First-principles data

Li3BN2 (lithium boron nitride) (space group No. 15) / r²SCAN, of the electrons alone / birefringence 0.300 / refractive index 1.901
CaAuP (space group No. 194) / DFT (r2SCAN) / density 7.13 g/cm³ / cohesive energy 3.98 eV/atom / states at Fermi level 0.05 per eV per atom
Mg2Ru(CN)6 (space group No. 162) / r²SCAN+rVV10 / volume 13.7 Å³ per atom
PNF2 (space group No. 36) / r²SCAN+D4 / volume 13.5 Å³ per atom [observed: volume 14.20 Å³/atom (diffraction)]
LiP2 (space group No. 12), temperature: 300 / Boltzmann equation in PET-MAD, on a structure that the potential relaxed and DFT didn't / share of the lattice thermal conductivity that is tunnelling between modes at 300 K by the Boltzmann equation in a learned potential 5 % / share of the heat-carrying phonons' scattering that is by four-phonon collisions at 300 K by the Boltzmann equation in a learned potential 17 % / free path beyond which half of the heat is carried at 300 K by the Boltzmann equation in a learned potential 19.3 nm
Rb7Au3W2O8 (space group P-3m1) / r²SCAN+rVV10 / calculated band gap 1.93 eV
NaSn (space group No. 123) / isotropic Eliashberg theory in PBEsol / superconducting temperature by isotropic Eliashberg theory 2.1 K
PtZrSe4 (space group P-3m1), temperature: 300 / Boltzmann equation in PET-MAD, on a structure that the potential relaxed and DFT didn't / mean lattice thermal conductivity at 300 K by the Boltzmann equation in a learned potential 17.25 W/(m K) / lattice thermal conductivity in its best direction at 300 K by the Boltzmann equation in a learned potential 25.53 W/(m K) / lattice thermal conductivity in its worst direction at 300 K by the Boltzmann equation in a learned potential 0.69 W/(m K) / ratio of the best direction's lattice thermal conductivity to the worst's at 300 K by the Boltzmann equation in a learned potential 37.23 / mean lattice thermal conductivity with one isotope of each element at 300 K by the Boltzmann equation in a learned potential 17.73 W/(m K) / mean width of the phonons, as a share of their frequency, at 300 K by the Boltzmann equation in a learned potential 1.1 %
KBi3O6 (space group No. 146) / r²SCANh / formation energy -1.23 eV per atom
CaSnN2 (space group No. 166) / DD-r²SCANH with spin-orbit coupling / excess of the least direct gap over the band gap by DD-r2SCANH 0.06 eV
ScOBr (scandium oxybromide) (space group No. 129) / DFT (r2SCAN) / formation energy -3.00 eV per atom
I-copper(I) tetrathiomolybdate (space group No. 121) / r²SCAN+rVV10 / density 4.02 g/cm³ / energy above competing phases 64 meV/atom / cohesive energy 4.32 eV/atom
AlNb(CN2)4 (space group No. 13) / r²SCAN+D4 (remark: without LO-TO splitting) / highest zone-center phonon frequency 2303 cm⁻¹
BaMgSn (space group No. 129) / DFT (LDA) / formation energy -0.65 eV per atom
YAgS2 (space group I41md) / hybrid DFT (HSE06) / calculated band gap 1.89 eV
2H delafossite cuprous chromite / r²SCAN+U / net magnetic moment 0.00 μB per atom
HoCu3Cl6 (space group No. 31), NM calculation / DFT (r2SCAN) / density 4.06 g/cm³
trigonal lithium hexafluorozirconate, temperature: 300 / DFT (r2SCAN) / lattice thermal conductivity in its best direction at 300 K by the Boltzmann equation in r2SCAN 4.12 W/(m K) / mean lattice thermal conductivity with one isotope of each element at 300 K by the Boltzmann equation in r2SCAN 3.61 W/(m K) / share of the heat-carrying phonons' scattering that is by four-phonon collisions at 300 K by the Boltzmann equation in r2SCAN 12 % / free path beyond which half of the heat is carried at 300 K by the Boltzmann equation in r2SCAN 6.6 nm
Ba3PtTe2 (space group No. 71) / r²SCAN+rVV10 / volume 39.4 Å³ per atom
NaLiZnTe2 (space group No. 156) / hybrid DFT (HSE06) / calculated least direct gap 1.82 eV
K6PdTe2 (space group No. 189) / r²SCAN+rVV10 (remark: without LO-TO splitting) / highest zone-center phonon frequency 150 cm⁻¹
Ta2Si (ditantalum silicide) (space group No. 140) / phonons alone in PBEsol, at 300 K / mean free path of electrons at 300 K 5.3 nm
MgGaCl3 (space group R3m) / r²SCAN+rVV10 / density 2.75 g/cm³ / energy above competing phases 116 meV/atom / cohesive energy 3.36 eV/atom
Zr3ZnAl (space group R-3m) / a learned potential, on a structure that the potential relaxed and DFT didn't / volume by a learned potential, on a structure that it relaxed and DFT didn't 19.56 Å³ per atom / formation energy by a learned potential, on a structure that it relaxed and DFT didn't -0.282 eV per atom / energy above rivals by a learned potential, on a structure that it relaxed and DFT didn't 67 meV per atom
SrGeS2 (space group No. 11) / DFT (r2SCAN) / calculated band gap 0.69 eV
Nd4Ti7O20 (space group No. 13) / DFT (r2SCAN) / formation energy -3.49 eV per atom
Pb2ZrTiO6 (space group R3m) / hybrid DFT (HSE06) / calculated band gap 3.89 eV
Ca2CuZn2P3 (space group No. 194) / an independent-particle absorption spectrum (r²SCAN+rVV10, shifted to HSE06's gap) / limiting solar efficiency of a film 50 nm thick 2.5 % / birefringence at 589 nm 0.172 / refractive index at 589 nm 3.59 / calculated height of the onset of absorption above the band gap 1.45 eV
LiLa4AgO8 (space group No. 65) / DFT (r2SCAN) / net magnetic moment 0.00 μB per atom
LuTiTaO6 (space group No. 143) / hybrid DFT (HSE06) / formation energy -3.28 eV per atom
γ-TiCu (space group No. 129) / DFT (r2SCAN) / net magnetic moment 0.00 μB per atom
Ni8Bi8SI (space group No. 75) / r²SCAN+rVV10 / formation energy -0.14 eV per atom